Simulation summary

## monoclinic GaIn₂BP₄ (Pm)
rev-vdW-DF2 results
calculated band gap: 0.5 eV

## rhombohedral LiScSn₂O₆ (R3)
ωB97X results
calculated band gap: 9.3 eV

## orthorhombic BaCa₃Se₄ (Cmmm), same cell size and shape as BaCa₃S₄
HSE06 results
calculated band gap: 2.5 eV

## tetragonal GeZr₃O₈ (I4̄2m), same cell size and shape as HfZr₃O₈
PBEsol results
calculated band gap: 3.9 eV

## tetragonal Li₂Cu (P4/mmm), same cell size and shape as Ag₂Cu
WC results
calculated band gap: 0.0 eV

## ε-InSe (P-6m2), -1.2% biaxial strain in the (0001) plane
rev-vdW-DF2 results
calculated band gap: 0.4 eV
observed: unstrained InSe (P-6m2): band gap = 1.31 eV (4 K, near-band-edge photoluminescence peak)

## cubic HfRuIrAl (F4̄3m)
M11 results
calculated band gap: 4.3 eV

## monoclinic SrZrSi₂O₇ (C2)
HSE06 results
calculated band gap: 6.5 eV

## CuBC4N4 (P-43m)
HSE06 results
calculated band gap: 4.9 eV

## orthorhombic FeN₂ (Pnnm), same cell size and shape as RuN₂
SCAN+rVV10 results
calculated band gap: 0.0 eV

## cubic Ru₃Rh (Pm3̄m)
HSE06 results
calculated band gap: 0.0 eV

## monoclinic CsLiTeBr₄Cl₂ (C2)
GW (G₀W₀@HSE06) results
calculated band gap: 4.7 eV

## Hg3ZnSe3Te (Pm)
WC results
calculated band gap: 0.0 eV

## tetragonal SrCuIn₂Ge (I4mm)
rev-vdW-DF2 results
calculated band gap: 0.0 eV

## cubic CaH₂ (Fm3̄m)
r2SCAN results
calculated band gap: 0.6 eV

## tetragonal Li₆BiSb (P4/mmm), (1+1) SL
HSE06 results
calculated band gap: 0.8 eV